Au3Mg4 (I4/mmm) | DFT-r2SCAN | volume: 18 Å³ per atom
Ta₃TiC₂Pb₂ (P3m1) | DFT-PBEsol | volume: 16 Å³ per atom
SrCuO2 (Cmcm), +1% uniaxial strain along [010] | DFT-r2SCAN | volume: 14 Å³ per atom
Cr₂NiAu (P4/mmm) | DFT-r2SCAN | volume: 14 Å³ per atom
D03 triiron silicide, spin-polarized, FM | MS1 | volume: 11 Å³ per atom [experimental value: Fe3Si (Fm-3m): volume = 11.24 Å³/atom (diffraction)]
Nb (niobium) (Im-3m), biaxial ε_∥ = -0.8%, (110) plane | HISS+SOC | volume: 18 Å³ per atom [experimental value: unstrained Nb (Im-3m): volume = 18.56 Å³/atom (diffraction)]
BaIrAlO₆ (P-31m) | DFT-PBEsol | volume: 14 Å³ per atom
CdZr3S (Cmcm) | r2SCAN+D3(BJ)-ATM | volume: 21 Å³ per atom
BaV3O8 (C2/m) | DFT-PBEsol | volume: 15 Å³ per atom
RbMg3CdP3 (Pmm2) | mBEEF | volume: 25 Å³ per atom
rhombohedral Bi2Se3 (R-3m), -1% uniaxial strain along [11-20] | HSE06+D3 | volume: 29 Å³ per atom [experimental value: unstrained Bi2Se3 (R-3m): volume = 28.38 Å³/atom (diffraction)]
Ba₂SrCaP₂O (Cmcm) | DFT-HSE06 | volume: 27 Å³ per atom
BaScRhO₆ (P-31c), biaxial ε_∥ = -3%, (0001) plane | DFT-PBEsol (remark: doubtful) | volume: 15 Å³ per atom
La₂Pd₄Ga₃Si (P-4m2) | DFT-HSE06 | volume: 19 Å³ per atom
Hg₃SnSe₂Te₂ (P4mm) | DFT-PBEsol | volume: 26 Å³ per atom
Au₅Zn₃ (P4/mmm) | DFT-r2SCAN | volume: 16 Å³ per atom
Ti₉Cd₃CN₂ (P-3m1) | DFT-PBEsol | volume: 14 Å³ per atom
anti-CdCl2-type diyttrium carbide, biaxial ε_∥ = -1.5%, (10-10) plane | DFT-r2SCAN | volume: 23 Å³ per atom [experimental value: unstrained Y2C (R-3m): volume = 22.71 Å³/atom (diffraction)]
Bi₂Te₃ (bismuth telluride) (P-3m1) | PET-OMAD-S+D3(BJ) (machine-learned potential) | volume: 32 Å³ per atom [experimental value: Bi2Te3 (R-3m): volume = 33.95 Å³/atom (diffraction)]
Ba₃SrAu₂O (C2/m) | DFT-PBEsol | volume: 31 Å³ per atom
ordered GaP₀.₂As₀.₈ (Imm2) | optB88-vdW | volume: 23 Å³ per atom
Fe₂TeS₆ (P4₂/mnm) | PET-OMat-S (machine-learned potential) | volume: 19 Å³ per atom
Sc₈AsP₅S₂ (Immm) | DFT-HSE06 | volume: 19 Å³ per atom
LiGaSnSe₄ (I-4) | DFT-HSE06 | volume: 27 Å³ per atom
CdGeI₄ (C2/m), at a pressure of 2 GPa | rev-vdW-DF2 | volume: 33 Å³ per atom
PbFCl-type lanthanum fluorosulfide, biaxial ε_∥ = -0.5%, (001) plane | PET-MAD-S 1.6 (machine-learned potential) | volume: 19 Å³ per atom [experimental value: unstrained LaSF (P4/nmm): volume = 19.09 Å³/atom (diffraction)]
YTi₂N₃ (I4/mmm) | PET-OMAD-S (machine-learned potential) | volume: 11 Å³ per atom
Ba2LaNbO6 (C2/m), -1.5% uniaxial strain along [010] | DFT-r2SCAN | volume: 16 Å³ per atom [experimental value: unstrained Ba2LaNbO6 (C2/m): volume = 16.10 Å³/atom (diffraction)]
In₃AlGa₂P₃Sb₃ (P31m), P31m ordered phase, 33% dissimilar pairs | PET-MAD-S 1.6 (machine-learned potential) | volume: 27 Å³ per atom
FeAu₅ (Cmmm) | EAM (force field) (remark: not the ground state) | volume: 16 Å³ per atom
Nb₃Ru₄Pt (I4/mmm) | DFT-PBEsol | volume: 15 Å³ per atom
Hf₄NbWN₆ (Amm2) | DFT-r2SCAN | volume: 11 Å³ per atom